Crystal  Space group  Case  Theory  Remark  Result  experiment
PdPtNi2Si4  Pm, no. 6  -  LAK  doubtful: it includes the strain energy of another functional's geometry  formation energy per atom -0.38 eV/atom  -
Ga4N3P  R3m, no. 160  -  r2SCAN+SOC  -  near-Fermi-level density of states (DOS, window half-width ≈ 0.2 eV) 0.049 states/eV per atom  -
W5Ag2  C2/m, no. 12  -  DFT (PBEsol)  without LO-TO splitting  ω_max(Γ) 205 cm^-1  -
SrPd2Ga  P63/mmc, no. 194  neutral strontium vacancy, pure-element reservoirs, 32-atom supercell  SOGGA  doubtful: it includes the strain energy of another functional's geometry  energy of formation 3.51 eV  -
Y6NiIn2  P-62m, no. 189  zirconium incorporated on the yttrium sublattice (14-fold site), 1 in every 18 substituted  DFT (r2SCAN)  -  near-Fermi-level density of states (DOS, window half-width ≈ 0.4 eV) 1.187 states/eV per atom  -
La2Y2O  P4/mmm  Gd substituting for Y (14-fold site), 1 in 12  DFT (r2SCAN)  -  spin polarization ratio near the Fermi energy -1.80 %; cell spin magnetic moment 7.644 μB; max. atomic spin moment ms 7.139 μB  -
TiVPt3Si5  P3m1, no. 156  -  vdW-DF-C09  -  near-Fermi-level density of states (DOS, window half-width ≈ 0.4 eV) 0.616 states/eV per atom  -
KB2TaO6  Pmn21, no. 31  neutral boron vacancy, supercell size: 40 atoms  r2SCAN+D3(BJ)-ATM  -  cell spin magnetic moment 1 μB; max. atomic spin moment ms 0.420 μB  -
ordered Mg2Si0.75Ge0.25O4  Pm, no. 6  -  SevenNet-0 (machine-learned potential)  -  shear modulus (VRH average) 66.58 GPa; Young's modulus (Voigt–Reuss–Hill average) 167.1 GPa; highest zone-center phonon frequency of the computed cell 933.9 cm^-1; mixing energy relative to Mg2SiO4 and Mg2GeO4 in the Pnma structure 2.011 meV per atom; Poisson's ratio (Voigt–Reuss–Hill average) 0.255; longitudinal sound speed in the polycrystalline material 7.807 km s⁻¹  -
W6PCl17  Imm2  neutral Cl interstitial, 24-atom cell  DFT (r2SCAN)  -  cell spin magnetic moment 1 μB; max. atomic spin moment ms 0.778 μB  -
CdCoOS  -  (100) film, around 11 Å in thickness, indices relative to the ordered structure's axes, outermost Cd exchanged for Ca  BEEF-vdW  doubtful: the cells may differ in a second way, such as a distortion that only some of them made, so their differences needn't come from the stated change  E_vac − EF 4.60 eV  -
LaFe  R-3m, no. 166  -  DFT (r2SCAN)  -  near-Fermi-level density of states (DOS, window half-width ≈ 0.4 eV) 1.069 states/eV per atom; spin polarization ratio near the Fermi energy -35.78 %; max. atomic spin moment ms 2.655 μB  -
Ta2Sn3S2Se8  P3m1, no. 156  bromine incorporated on the sulfur sublattice (next to 3 Ta), 1 in every 6 substituted  rVV10  -  near-Fermi-level density of states (DOS, window half-width ≈ 0.4 eV) 0.330 states/eV per atom  -
Sc4Sn3  I-43d, no. 220  neutral scandium interstitial, supercell size: 28 atoms  SCAN  -  near-Fermi-level density of states (DOS, window half-width ≈ 0.4 eV) 0.722 states/eV per atom  -
La2Rh4InSn3  P-4m2, no. 115  neutral rhodium vacancy (site 3 of 3), pure-element reservoirs, 30-atom supercell  SG4  doubtful: it includes the strain energy of another functional's geometry  energy of formation 1.00 eV  -
Ti2Ru3Ga  P-3m1, no. 164  neutral titanium-on-ruthenium antisite defect (next to 1 Ga, 6 Ru and 7 Ti), pure-element reservoirs, 36-atom supercell  hybrid DFT (HSE06)  doubtful: it includes the strain energy of another functional's geometry  energy of formation 1.39 eV  -
RbBe2F5  C2, no. 5  neutral interstitial hydrogen, supercell size: 32 atoms  hybrid DFT (HSE06)  -  calculated widest gap in the density of states around EF 6.169 eV; calculated HOMO-LUMO energy gap ΔEHL 6.169 eV; cell spin magnetic moment 1 μB  -
Mg2ZrRh  C2/m, no. 12  neutral zirconium vacancy, pure-element reservoirs, 32-atom supercell  DFT (r2SCAN)  -  energy of formation 2.26 eV  -
ordered In0.75Al0.25As0.5Sb0.5  C2, no. 5  silicon incorporated on the aluminum sublattice, 1 in every 5 substituted  DFT (LDA)  doubtful  energy of substitution 1.12 eV  -
NiV2F12  P-1  -  LDA+U  -  max. atomic spin moment ms 1.759 μB  -
MnAgAl2 (110) surface  P4/mmm, no. 123  film 9.8 angstroms in thickness  DFT (r2SCAN)  -  surface energy 1.41 J/m²  -
InTe  -  neutral Te vacancy in a sheet, 36-atom cell  DFT (r2SCAN)  -  VBM depth below vacuum 5.36 eV  -
LiTl2TiCl6  -  (10-10) film, around 12 Å in thickness, indices relative to the ordered structure's axes, outermost Cl exchanged for Br  hybrid DFT (HSE06)  -  VBM depth below vacuum 5.85 eV  -
Sc3IrO (10-10) surface  R-3c, no. 167  film 5.3 angstroms in thickness  DFT (PBEsol)  -  E_vac − EF 3.13 eV  -
GdCrO3  Pnma, no. 62  nitrogen incorporated on the oxygen sublattice (4-fold site), 1 in every 24 substituted  DFT (PBEsol)  not the ground state  calculated widest gap in the density of states around EF 0.275 eV; calculated HOMO-LUMO energy gap ΔEHL 0.275 eV  GdCrO3 (Pnma): optical gap 3.21 eV (from a Tauc plot for a direct gap, at an unstated temperature, by diffuse reflectance, on a powder)
Ca6IrAg5  C2/m, no. 12  palladium incorporated on the silver sublattice (next to 8 Ca), 1 in every 15 substituted  DFT (r2SCAN)  -  near-Fermi-level density of states (DOS, window half-width ≈ 0.4 eV) 0.520 states/eV per atom  -
BaRu2O6  P-31m, no. 162  -  v2-sregTM  -  calculated energy gap 0.00 eV  -
ordered Cd0.8Hg0.2Se (11-20) surface  R3m, no. 160  film 8.6 angstroms in thickness  MGGAC  -  CBM depth below vacuum 4.21 eV  -
Sr3Rh7Cu2  C2/m  -  hybrid DFT (HSE06)  -  near-Fermi-level density of states (DOS, window half-width ≈ 0.4 eV) 0.627 states/eV per atom  -
BiSb2Te3  P-3m1, no. 164  phosphorus incorporated on the tellurium sublattice (next to 3 Sb), 1 in every 18 substituted  vdW-DF3-opt1  doubtful  energy of substitution 0.91 eV  -
ordered LiBr0.5I0.5 (010) surface  Cm, no. 8  film 4.3 angstroms in thickness  hybrid DFT (HSE06)  -  calculated lowest direct bandgap 5.838 eV  -
TaIr5 (100) surface  Cmmm, no. 65  film 5.8 angstroms in thickness  DFT (r2SCAN)  -  nearest-neighbor distance averaged over all atoms 2.661 Å; slab thickness d between the centres of the outermost atoms 3.855 Å; smallest interatomic separation 2.645 Å  -